{"compound": "Ta2FePtSn2", "space_group": "I-42d", "system": "holes", "method": "r2SCAN + spin-orbit coupling", "remark": "The undoped crystal's own electrons and holes change the coefficient by 10 μV/K or more up to 10¹⁹ per cm³ at 900 K, and the second set's often at heavier doping and lower temperature too. Those values hang on the gap, and on giving electrons and holes the same relaxation time. HSE06 gives these bands a gap of 1.33 eV", "peak thermoelectric power factor per relaxation time at 300 K [×10¹⁰ W/(m K² s)]": 18, "peak thermoelectric power factor per relaxation time at 600 K [×10¹⁰ W/(m K² s)]": 47, "peak thermoelectric power factor per relaxation time at 900 K [×10¹⁰ W/(m K² s)]": 67}
{"compound": "Ag2GeS3", "space_group": "Cmc2_1", "method": "r2SCAN", "average on-site force constant of Ag [N/m]": 43, "average on-site force constant of Ge [N/m]": 230, "average on-site force constant of S [N/m]": 134}
{"compound": "SrCuScTeSe2", "space_group": "Cmcm", "method": "r2SCAN+rVV10 and r2SCAN", "wavenumber of the most intense infrared band [cm⁻¹]": 150, "band strength A of the most intense IR absorption [km/mol]": 724, "total infrared absorption intensity [km/mol]": 2005, "highest LO frequency of the IR-active modes [cm⁻¹]": 261}
{"compound": "brucite-type Ni(OH)2", "method": "r2SCAN+U+rVV10", "remark": "without LO-TO splitting", "highest optical phonon frequency at Γ [cm⁻¹]": 3766, "measured": "highest zone-centre phonon 3639 cm⁻¹ (powder, 295 K, infrared absorption)"}
{"compound": "FeB4O7", "space_group": "P2_1/m", "system": "at T = 600 K", "method": "r2SCAN+U", "third- to second-order force ratio F3/F2 in percent at classical thermal displacements": 14, "% of heat-carrying phonon scattering from 4ph processes": 10, "percentage contribution of tunneling to thermal conductivity": 21}
{"compound": "LuAsSe", "space_group": "Pnma", "system": "holes", "method": "r2SCAN + spin-orbit coupling", "remark": "The undoped crystal's own electrons and holes change the coefficient by 10 μV/K or more up to 10¹⁹ per cm³ at 300 K, up to 10²⁰ at 600 K and up to 10²⁰ at 900 K, and the second set's often at heavier doping and lower temperature too. Those values, of which some even have their sign reversed, hang on the gap, and on giving electrons and holes the same relaxation time. r2SCAN usually makes a gap too narrow", "Seebeck coefficient S at T = 300 K and doping concentration 1e+18 cm⁻³ [uV/K]": -19, "Seebeck coefficient S at T = 300 K and doping concentration 1e+19 cm⁻³ [uV/K]": 94, "Seebeck coefficient S at T = 300 K and doping concentration 1e+20 cm⁻³ [uV/K]": 63, "Seebeck coefficient S at T = 300 K and doping concentration 1e+21 cm⁻³ [uV/K]": 42}
{"compound": "Ca4Ti4GeSi3O20", "space_group": "P1", "method": "HSE06", "high-frequency dielectric constant": 3.84, "n": 1.96, "n_max − n_min": 0.176, "normal-incidence reflectance below the band gap": 0.105, "high-frequency polarizability α∞ [Å³ per formula unit]": 43.3}
{"compound": "CdI2-type TiCl2", "space_group": "P-3m1", "method": "r2SCAN+U+rVV10", "cv at 298 K [J/g·K]": 0.582}